Simulation summary

1T-Nb2CS2 (space group P-3m1, no. 164) by r²SCAN+rVV10 => G-modulus 49.2 GPa, elastic modulus 121 GPa, Poisson coefficient 0.23, ρ_calc 5.41 g/cm^3, bulk modulus (K) 59.0 GPa, universal anisotropy factor AU 5.2
K2Fe(SO4)2·6H2O (space group P21/c, no. 14) by r²SCAN+U => G-modulus 11.1 GPa, elastic modulus 29.2 GPa, Poisson coefficient 0.32, ρ_calc 2.20 g/cm^3, bulk modulus (K) 26.8 GPa, universal anisotropy factor AU 0.32 [experimental value: density = 2.169 g/cm³ (monoclinic)]
Cr3Pt5 intermetallic (space group Cmmm, no. 65) by DFT-r2SCAN => G-modulus 111 GPa, elastic modulus 284 GPa, Poisson coefficient 0.28, ρ_calc 16.1 g/cm^3, bulk modulus (K) 214 GPa, universal anisotropy factor AU 0.36
SrRuAl4 intermetallic (space group Pmma, no. 51) by DFT-r2SCAN => G-modulus 42.4 GPa, elastic modulus 103 GPa, Poisson coefficient 0.21, ρ_calc 4.08 g/cm^3, bulk modulus (K) 57.3 GPa, universal anisotropy factor AU 0.66
strontium palladium germanide Sr3Pd4Ge2 (space group C2/m, no. 12) by DFT-r2SCAN => G-modulus 16.7 GPa, elastic modulus 45.5 GPa, Poisson coefficient 0.36, ρ_calc 6.50 g/cm^3, bulk modulus (K) 54.9 GPa, universal anisotropy factor AU 1.6
LaIrSn2 intermetallic (space group Cmcm, no. 63) by DFT-r2SCAN => G-modulus 36.6 GPa, elastic modulus 97.2 GPa, Poisson coefficient 0.33, ρ_calc 9.92 g/cm^3, bulk modulus (K) 90.1 GPa, universal anisotropy factor AU 1.3
Ca3Pd2Zn7 intermetallic (space group R-3m, no. 166) by DFT-r2SCAN => G-modulus 27.6 GPa, elastic modulus 72.9 GPa, Poisson coefficient 0.32, ρ_calc 5.96 g/cm^3, bulk modulus (K) 67.8 GPa, universal anisotropy factor AU 0.13
bixbyite Al2O3 (space group Ia-3) by DFT-r2SCAN => G-modulus 142 GPa, elastic modulus 354 GPa, Poisson coefficient 0.25, ρ_calc 3.86 g/cm^3, bulk modulus (K) 235 GPa, universal anisotropy factor AU 0.05 [experimental value: Al2O3 (R-3c): density = 3.98 g/cm³ (ceramic, sintered), bulk modulus = 253.5 GPa (295 K, Voigt-Reuss-Hill average of measured elastic constants); Al2O3 (corundum, R-3c): Young's modulus = 380 GPa (synthetic); Al2O3 (phase not stated): shear modulus = 158 GPa (ceramic, 298 K, 99.9% Al2O3); Al2O3 (α (corundum), R-3c): Poisson's ratio = 0.22 (293 K)]
La6CuTe5 (space group C2/m) by r²SCAN+rVV10 => G-modulus 26.9 GPa, elastic modulus 69.7 GPa, Poisson coefficient 0.30, ρ_calc 6.45 g/cm^3, bulk modulus (K) 57.0 GPa, universal anisotropy factor AU 2.0
elpasolite Cs2KInF6 (space group Fm-3m, no. 225) by DFT-r2SCAN => G-modulus 18.0 GPa, elastic modulus 46.6 GPa, Poisson coefficient 0.29, ρ_calc 4.47 g/cm^3, bulk modulus (K) 37.4 GPa, universal anisotropy factor AU 0.87
CaScMg2Pd4 intermetallic (space group R-3m, no. 166) by DFT-r2SCAN => G-modulus 25.3 GPa, elastic modulus 68.5 GPa, Poisson coefficient 0.35, ρ_calc 6.49 g/cm^3, bulk modulus (K) 72.6 GPa, universal anisotropy factor AU 1.2
La2RuGa6 intermetallic (space group Fm-3m, no. 225) by DFT-r2SCAN => G-modulus 37.3 GPa, elastic modulus 98.6 GPa, Poisson coefficient 0.32, ρ_calc 7.37 g/cm^3, bulk modulus (K) 93.4 GPa, universal anisotropy factor AU 2.3
niobium cobalt germanide Nb2CoGe (space group P21/m, no. 11) by DFT-r2SCAN => G-modulus 88.6 GPa, elastic modulus 228 GPa, Poisson coefficient 0.28, ρ_calc 8.44 g/cm^3, bulk modulus (K) 175 GPa, universal anisotropy factor AU 1.2
Ba4ZrTi3O12 (space group R-3m) by DFT-r2SCAN => G-modulus 60.6 GPa, elastic modulus 159 GPa, Poisson coefficient 0.31, ρ_calc 5.74 g/cm^3, bulk modulus (K) 137 GPa, universal anisotropy factor AU 0.82
lanthanum silver nitride La3AgN3 (space group P4/mmm, no. 123) by DFT-r2SCAN => G-modulus 61.2 GPa, elastic modulus 156 GPa, Poisson coefficient 0.28, ρ_calc 7.23 g/cm^3, bulk modulus (K) 116 GPa, universal anisotropy factor AU 0.16
Ca3Zn2Sn intermetallic (space group Cmmm, no. 65) by DFT-r2SCAN => G-modulus 19.2 GPa, elastic modulus 49.3 GPa, Poisson coefficient 0.28, ρ_calc 3.97 g/cm^3, bulk modulus (K) 38.0 GPa, universal anisotropy factor AU 4.2